Within DFT (PBE), Se_Cl (next to 1 Mg and 2 Zn) in a sheet of magnesium zinc chloride (Mg2ZnCl6) (1 out of 18) is found to have a substitution energy of 2.7 eV. Within PET-OMat-S (machine-learned potential), neutral V_Mo in hexagonal niobium molybdenum aluminum carbide (NbMoAlC) (space group P-6m2) (relative to the pure elements, supercell of 32 atoms) is found to have a formation energy E_f of 2.4 eV. Zn substituting for Cu in delafossite LaCuO2 (space group R-3m) (25% Zn) was studied in PBEsol0, where its total magnetization of the cell equals 1 Bohr magnetons and its largest local magnetic moment (spin contribution) equals 0.108 Bohr magnetons. LaTaO4 (space group P2/c) was studied in DFT (PBEsol), where its enthalpy of formation equals -3.3 eV atom⁻¹. Within PET-OMAD-S (machine-learned potential), rhombohedral NaAlSSe (space group R3m) is found to have an elastic stiffness constant C44 of 25.96 GPa. Within DFT (r2SCAN), the (11-20) face of trigonal SnSi2Ge3 (space group P3m1) (slab thickness 8.1 Å, H-passivated) is found to have a nucleus-to-nucleus film thickness excluding hydrogen atoms of 6.460 Å and a shortest distance between non-H atoms of 2.386 Å. Within rev-vdW-DF2, epsilon-MoO3 is found to have a unit-cell parameter a of 3.902 Å, a lattice constant b of 3.703 Å and a unit cell dimension c of 7.256 Å. As measured, it has a = 3.954, b = 3.687, c = 7.095 Å (on the paper's own axes). Within DFT (PBE), Cr_Fe in hexagonal Ba-Fe-Al compound BaFe2Al9 (space group P6/mmm) (1 out of 4) is found to have a unit-cell parameter a of 8.083 Å, a unit cell dimension c of 3.930 Å, a ⟨d_NN⟩ (dopant site, 9-fold coordination) of 2.526 Å and a volume change per atom of 1.795 %. Within HSE06@PBE, rhombohedral sodium tantalum nitride (NaTaN2) (space group R-3m) is found to have a calculated band gap E_g of 2.3 eV. orthorhombic ZrAsP (space group Pmc21) was studied in TPSS, where its electronic density of states near the Fermi level (within about 0.4 eV) equals 0.175 states/eV per atom. trigonal indium aluminum gallium nitride (In3AlGa2N6) (space group P31m) was studied in DFT (PBE), where its electron effective mass equals 0.09 m₀. Within DFT (r2SCAN), the (11-20) face of trigonal Cd2SeTe (space group P3m1) (film thickness 8.9 Å) is found to have an ionization potential of 5.8 eV. Within MACE-MPA-0 (machine-learned potential), monoclinic WGeSi (space group Cm) is found to have a volume of 14 Å³/atom. The (11-20) surface of MgZnO2 (space group R-3m) (6.1 Å film) was studied in DFT (PBE), where its surface energy per unit area equals 1.6 J/m^2. Within WC, tetragonal strontium titanium tin oxide (Sr2TiSnO6) (space group I4/m) is found to have a calculated band gap E_g of 2.9 eV. Within HSE06@PBE, the (11-20) face of rhombohedral indium aluminum oxide (InAlO3) (space group R3c) (film thickness 10.3 Å) is found to have a calculated minimum direct band gap of 3.409 eV.